First-principles data

compound & symmetry & case & functional & remark & result & measured \\
\hline
LaCuAl3 & - & (100) film, about 8 Å thick, with Co for the outermost Cu & PBEsol & - & electron work function 3.91 eV & - \\
Zn$_{2}$CaSb$_{2}$ (10$\bar{1}$1) surface & P$\bar{3}$m1 & film thickness 3.5 Å & SevenNet-0 (machine-learned potential) & - & surface energy 0.34 J m⁻² & - \\
Pt$_{6}$SiGe$_{2}$ & P$\bar{6}$ & - & PBE & doubtful: the cell and its end members may not have kept one structure & mixing energy relative to Pt$_{2}$Ge and Pt$_{2}$Si in the P$\bar{6}$2m structure 3.949 meV/atom & - \\
ordered Ga$_{0.8}$Al$_{0.2}$P (11$\bar{2}$0) surface & R3m & film thickness 5.7 Å & MACE-MPA-0 (machine-learned potential) & - & surface energy 0.76 J m⁻² & - \\
NbTa$_{2}$C$_{3}$ & P$\bar{3}$m1 & neutral C vacancy (next to 6 Ta), pure-element reservoirs, 24-atom supercell & PET-OMAD-S (machine-learned potential) & - & defect formation energy 0.50 eV & - \\
zinc-blende Si$_{0.5}$Ge$_{0.5}$ (110) surface & - & slab thickness 7.9 Å, H-passivated & LDA & - & CBM depth below vacuum 3.34 eV & - \\
body-centered cubic molybdenum (001) surface & - & film thickness 9.4 Å & MEAM (force field) & - & surface energy 2.94 J m⁻² & Mo (bcc, Im-3m): mean surface energy = 2.2 J/m² \\
Zr$_{2}$CSn MAX phase & - & B incorporated on the C sublattice, substitution level 1/8 & PBE & - & substitution energy 0.71 eV & - \\
antifluorite lithium selenide & - & - & PBE+D3(BJ) & - & V/N 16.9 Å³/atom & volume = 18.05 Å³/atom (diffraction) \\
B1 zirconium nitride & - & C incorporated on the N sublattice, 12.5% C doping & PBEsol & - & density of states within about 0.4 eV of the Fermi energy 0.309 states/eV per atom & - \\
ordered Sn$_{0.25}$Si$_{0.75}$ (110) surface & C2/m & slab thickness 3.9 Å, H-passivated & r2SCAN & - & CBM depth below vacuum 2.70 eV & - \\
ordered In$_{0.75}$Ga$_{0.25}$Se$_{0.75}$S$_{0.25}$ & P3m1 & neutral interstitial H atom, pure-element reservoirs, 32-atom supercell & LDA & doubtful: it includes the strain energy of another functional's geometry & defect formation energy 0.91 eV & - \\